compound	space group	case	observed	functional	calculated band gap [eV]
NbRuN	P4/nmm	-	-	vdW-DF	0.00
Al3BN4	P-43m	-	-	HSE06@PBE	4.67
AlBN2	P-4m2	-2% biaxial strain in the (110) plane	-	DFT (r2SCAN)	3.45
ZnTe	-	+3% biaxial strain in the (001) plane	unstrained ZnTe (sphalerite, F-43m): band gap 2.2 eV	hybrid DFT (HSE06)	1.99
zincblende AlP	F-43m	at 1.5 GPa	AlP (F-43m) at ambient pressure: band gap 2.45 eV (300 K, indirect absorption edge)	PBE+D3	1.59
TiSi2C3	P3m1	+1.5% biaxial strain in the (0001) plane	-	DFT (LDA)	1.24
CaWO4	I41/amd	-	-	r2SCANh	5.64
Na2HI	P4/mmm	-	-	DFT (LDA)	2.71